DFT results

Q: What does MACE-MPA-0 (machine-learned potential) give for a neutral native S interstitial in monoclinic ordered GaSe0.625S0.375 [Cm, monoclinic] (32-atom cell, from the pure elements) (remark: doubtful: it includes the strain energy of another functional's geometry)?
A: The energy of formation is 1.24 eV.

Task: estimate the DFT-LDA result for a neutral vacancy on the Sc sublattice in orthorhombic Sc2InN3 [Immm, orthorhombic] (30-atom cell, from the pure elements) (remark: doubtful: it includes the strain energy of another functional's geometry).
Answer: energy of formation 9.60 eV

Q: What does r2SCAN meta-GGA give for the tetragonal TiPt8 (0 0 1) surface [I4/mmm, tetragonal] (5.9 Å film) (remark: doubtful)?
A: The electronic density of states near the Fermi level (within about 0.2 eV) is 0.874 states/eV per atom.

Task: estimate the PET-OMAD-S (machine-learned potential) result for neutral Y on the Sc site in trigonal YSc2N3 [P-3m1, trigonal] (24-atom cell, from the pure elements).
Answer: energy of formation 0.71 eV

Task: estimate the DFT (PBEsol) result for a neutral vacancy on the Fe sublattice in hexagonal InFeO3 [P63/mmc, hexagonal] (30-atom cell, from the pure elements).
Answer: energy of formation 2.00 eV

Q: What does DFT (PBEsol) give for N substituting for O (site 3 of 5) in MgZn7O8 [Amm2] (12.5% N) (remark: doubtful)?
A: The computed maximum gap around the Fermi energy is 0.415 eV.

Task: estimate the r2SCAN meta-GGA result for a neutral vacancy on the N sublattice (next to 3 Mg and 1 Sn) in rhombohedral MgSnN2 [R3m, rhombohedral] (28-atom cell, from the pure elements).
Answer: energy of formation 1.15 eV

Q: What does PBE+D3(BJ) give for a 2D sheet of orthorhombic WTe2 [Pmn21, orthorhombic] (2 layers)?
A: The cleavage energy is 0.59 J/m2.

Q: What does SevenNet-0 (machine-learned potential) give for monoclinic ordered Na0.5Li0.5AlO2 [C2/m, monoclinic]?
A: The enthalpy of formation is -2.65 eV atom⁻¹.

Task: estimate the DFT (PBEsol) result for the tetragonal ordered Ta0.5Nb0.5Ru (1 1 0) surface [P4/mmm, tetragonal] (8.6 Å film).
Answer: E_surf 2.65 J/m2

Task: estimate the PET-MAD-S 1.6 (machine-learned potential) result for the tetragonal NbSiAs (1 0 0) surface [P4/nmm, tetragonal] (7.0 Å film).
Answer: E_surf 2.00 J/m2

Task: estimate the r²SCAN+D3(BJ) result for rhombohedral Sb2SSeTe [R3m, rhombohedral].
Answer: enthalpy of formation -0.23 eV atom⁻¹

Task: estimate the SevenNet-0 (machine-learned potential) result for Ge2SbAuTe5 [P3m1] (remark: without LO-TO splitting).
Answer: top zone-centre optical mode 162 cm^-1

Task: estimate the rev-vdW-DF2 result for a 2D sheet of rhombohedral PbTiTe3 [R3m, rhombohedral] (2 layers).
Answer: electronic density of states near the Fermi level (within about 0.2 eV) 0.565 states/eV per atom

Q: What does HSE06@PBE give for the (100) surface of GaAlN2 [Pmn21] (7.9 Å film)?
A: The computed smallest direct gap is 3.365 eV.

Task: estimate the DFT (PBEsol) result for the rhombohedral ordered In0.2Ga0.4Al0.4As (11-20) surface [R3m, rhombohedral] (8.1 Å film).
Answer: electron affinity 4.14 eV

Task: estimate the HSE06@PBE result for a neutral vacancy on the Te sublattice in rhombohedral ordered ZnS0.5Te0.5 [R3m, rhombohedral] (28-atom cell).
Answer: computed maximum gap around the Fermi energy 1.773 eV and computed HOMO-LUMO energy gap ΔE_HL 1.773 eV
In experiments on undoped ZnS0.5Te0.5 (alloy), the band gap is 2.36 eV.

Task: estimate the r²SCAN+rVV10 result for the monoclinic ZrTi5N6 (1 0 0) surface [C2/m, monoclinic] (12.8 Å film).
Answer: WF 2.92 eV

Q: What does DFT (PBEsol) give for the rhombohedral FePt (11-20) surface [R-3m, rhombohedral] (8.1 Å film)?
A: The mean distance to the closest neighbouring atom is 2.558 angstrom, the slab thickness between the outermost nuclei is 6.604 angstrom and the shortest interatomic distance is 2.467 angstrom.

Task: estimate the r2SCAN meta-GGA result for the Si (1 1 1) surface (15.7 Å film, hydrogen-capped).
Answer: computed smallest direct gap 2.016 eV
Measurements on bulk Si (diamond, Fd-3m) find a smallest direct gap of 3.4 eV (approximate).

Q: What does r2SCAN meta-GGA give for the monoclinic ordered Hf0.75Zr0.25N (0 1 0) surface [C2/m, monoclinic] (4.8 Å film)?
A: The electronic density of states near the Fermi level (within about 0.2 eV) is 0.647 states/eV per atom.

Task: estimate the DFT (PBE) result for a neutral vacancy on the Cu sublattice (12-fold site) in hexagonal Cu2Cd5 [P63/mmc, hexagonal] (28-atom cell, Cd-rich).
Answer: energy of formation 0.33 eV

Task: estimate the DFT (PBEsol) result for a 2D sheet of ordered Mo0.25W0.75STe (remark: doubtful: it includes the strain energy of another functional's geometry).
Answer: enthalpy of formation -0.42 eV atom⁻¹

Task: estimate the DFT (PBE) result for chalcopyrite CuGaSe2.
Answer: volume per atom 22.8 Å³/atom
Measurements on it find a volume of 21.76 Å³/atom (293 K, diffraction).

Q: What does DFT (PBE) give for the (11-20) surface of SiGe [P3m1] (7.9 Å film, hydrogen-capped)?
A: The electron affinity is 3.40 eV.

Task: estimate the r2SCAN meta-GGA result for a 2D sheet of monoclinic Hf2ZrS6 [C2/m, monoclinic] (1 layer).
Answer: computed band gap 1.49 eV

Task: estimate the DFT (PBE) result for Pt substituting for Cu in CuAu7 [Fm-3m] (1 in 4).
Answer: electronic density of states near the Fermi level (within about 0.4 eV) 0.304 states/eV per atom

Q: What does DFT (PBE) give for orthorhombic HfB2 [Cmmm, orthorhombic]?
A: The computed band gap is 0.00 eV.
In the lab, HfB2 (P6/mmm) shows a band gap of 0 eV (a metal, no gap).

Task: estimate the SevenNet-0+D3(BJ) (machine-learned potential) result for alpha-PtO2 [P-3m1, trigonal].
Answer: volume per atom 12.0 Å³/atom

Q: What does vdW-DF-C09 give for the L11 PtCu (10-10) surface [R-3m, rhombohedral] (3.9 Å film) (remark: doubtful: it includes the strain energy of another functional's geometry)?
A: The E_surf is 2.47 J/m2.

Task: estimate the PET-OMat-S (machine-learned potential) result for orthorhombic Ni6CuIn2Au3 [Pmm2, orthorhombic].
Answer: maximum phonon frequency at Γ (simulation cell) 278.3 cm^-1

Q: What does DFT (PBE) give for the orthorhombic CoNiAl2 (0 0 1) surface [Cmcm, orthorhombic] (6.1 Å film)?
A: The net spin moment is 0.00 μB per atom.